CoTeSeCl [C2/m] by r2SCAN+rVV10 => average volume per atom 21.8 Å^3/atom
PdAs [Pm-3m] by r2SCAN meta-GGA => average volume per atom 16.1 Å^3/atom
Zn₃Hg [Pnma] by r2SCAN meta-GGA => average volume per atom 17.6 Å^3/atom
BaKGe₆ [P-6m2] by r2SCAN+rVV10 => average volume per atom 25.5 Å^3/atom
Tm2NiPd3Pb2 [Pn-3m] by DFT (PBEsol) => average volume per atom 18.4 Å^3/atom
PdRuP₄ [P2₁] by r2SCAN+rVV10 => average volume per atom 15.4 Å^3/atom
PdAsS [Pnma] by r2SCAN meta-GGA => average volume per atom 20.8 Å^3/atom [measured: PdAsS (P213): volume 17.56 Å³/atom (diffraction)]
orthorhombic perovskite ZnNaF₃ by r2SCAN meta-GGA => average volume per atom 11.6 Å^3/atom [measured: volume 11.72 Å³/atom (293 K, diffraction)]
PtGeO4 [P2/m] by r2SCAN meta-GGA => average volume per atom 10.1 Å^3/atom
Hg₂Li₃Na [P6/mmm] by r2SCAN meta-GGA => average volume per atom 21.6 Å^3/atom
LiBF₄ [Cc] by r2SCAN+rVV10 => average volume per atom 13.7 Å^3/atom [measured: LiBF4 (P3121): volume 12.67 Å³/atom (200 K, diffraction)]
Ca2(CN2)F2 [P-1] by HSE06 hybrid DFT => average volume per atom 13.6 Å^3/atom